First-principles data

Formula, Space group, System, Functional, Remark, V/N [Å3/atom], experiment
rhombohedral LiNbO3, No. 161, under biaxial strain of -1% in the (10-10) plane, DFT-LDA, -, 10.1, unstrained LiNbO3 (R3c): volume = 10.62 Å³/atom (diffraction)
HfSn2GeO8, No. 35, uniaxial strain ε = -1.5% along [100], MACE-MPA-0 (machine-learned potential), -, 11.7, -
LiCoPO4, No. 148, -, DFT (PBE), not the ground state, 11.5, "LiCoPO4 (Pnma): volume = 10.11 Å³/atom (300 K, diffraction)"
InPO4, No. 62, uniaxial strain ε = -2.4% along [010], PET-OMAD-S (machine-learned potential), -, 12.3, unstrained InPO4 (Cmcm): volume = 11.75 Å³/atom (diffraction)
W3O8, No. 65, under biaxial strain of -0.75% in the (001) plane, AM05, -, 11.2, -
ordered PbS0.6Te0.4, No. 166, under biaxial strain of -1.6% in the (0001) plane, DFT (PBEsol), -, 28.1, -
Ba2TiSnO6, No. 123, under biaxial strain of -0.5% in the (001) plane, DFT-LDA, -, 13.0, -
ScAl2N3, P3m1, -, DFT (PBE), -, 11.9, -
TiO2, No. 227, under 4.5 GPa pressure, Buckingham (force field), -, 24.3, TiO2 (P42/mnm) at ambient pressure: volume = 10.39 Å³/atom (diffraction)
C14 TiFe2, -, under biaxial strain of -2.4% in the (0001) plane, DFT-LDA, -, 11.1, unstrained TiFe2 (P63/mmc): volume = 13.00 Å³/atom (diffraction)
WZ InAs, -, -, DFT-LDA, -, 27.6, InAs (F-43m): volume = 27.79 Å³/atom (diffraction)
ordered Ta0.5Nb0.5N, No. 174, -, PET-OMAD-S (machine-learned potential), -, 11.3, -